Computed values

Calculations on Co3Hf2F15 in P2/m with r2SCAN+U yield a magnetization M of 0.00 Bohr magnetons per atom. Calculations on ScZr3As4 in P4/mmm with PBEsol, Reuss's bound at 300 K yield a PBEsol Reuss bulk modulus K_R at room temperature of 115 GPa. With r2SCAN+rVV10, we obtain for Br₆Cs₂NaTl in Fm3̄m a heat of formation of -1.46 eV atom⁻¹. Calculations on MnNi₂Zn₂ in R3̄m with r2SCAN yield a magnetization M of 0.00 Bohr magnetons per atom. With r2SCAN, on the structure from r2SCANh, of the electrons alone, at long wavelengths, we obtain for Ag₅Cu₃S₄ in C2/m a n (r²SCAN) of 2.831 and a r²SCAN-calculated refractive index anisotropy Δn of 0.282. With r2SCAN+rVV10, we obtain for Ba₂Fe₂O₅ (dibarium ferrite) in C2 a heat of formation of -2.36 eV atom⁻¹. With r2SCAN+U, we obtain for Fe₅O₈Si in R3m a heat of formation of -1.89 eV atom⁻¹. With r2SCAN, we obtain for Gd₂Ge₃Zn₆ in P6̄2m a theoretical density of 7.76 g/cm3, a formation energy ΔE_cp relative to the most competing phases of -14 meV/atom, a cohesive energy E_c of 3.03 eV atom⁻¹ and a N(E_F) of 0.14 per eV per atom. Calculations on CsCu₂F₇ in P4/mmm (transition: Néel) with PBE+U linear response yield a linear-response Curie–Weiss temperature Θ_CW of -938 K, a magnon band width W_mag (linear-response method) of 414 meV and a spin-wave velocity v_sw from linear-response theory of 156.2 km s⁻¹. Calculations on AgBiSe₃Sn in P3m1 with r2SCAN+rVV10 yield a heat of formation of -0.36 eV atom⁻¹. With r2SCAN, we obtain for Hf₂Ni₃Si in P6₃/mmc a theoretical density of 11.36 g/cm3, a formation energy ΔE_cp relative to the most competing phases of 50 meV/atom, a cohesive energy E_c of 5.88 eV atom⁻¹ and a N(E_F) of 0.72 per eV per atom. Calculations on LiAlI₄ (lithium aluminum iodide) in P4̄2c with r2SCAN+rVV10 yield a magnetization M of 0.00 Bohr magnetons per atom. Calculations on the (111) BHfRh₃ surface in Pm3̄m with r2SCAN yield a specific surface energy of 2.34 J/m^2. Calculations on BaO₄Tb₂ in Pnma with r2SCAN+rVV10 (remark: 4f moments left out) yield a magnetization M of 0.00 Bohr magnetons per atom. Calculations on FeF3 in Cmmm with r2SCAN yield a V/N of 15.4 Å³ per atom. In experiments on FeF3 (R-3c), the volume is 12.98 Å³/atom (diffraction). With HSE06, we obtain for NaSe₂Zr in R3̄m a V/N of 22.4 Å³ per atom.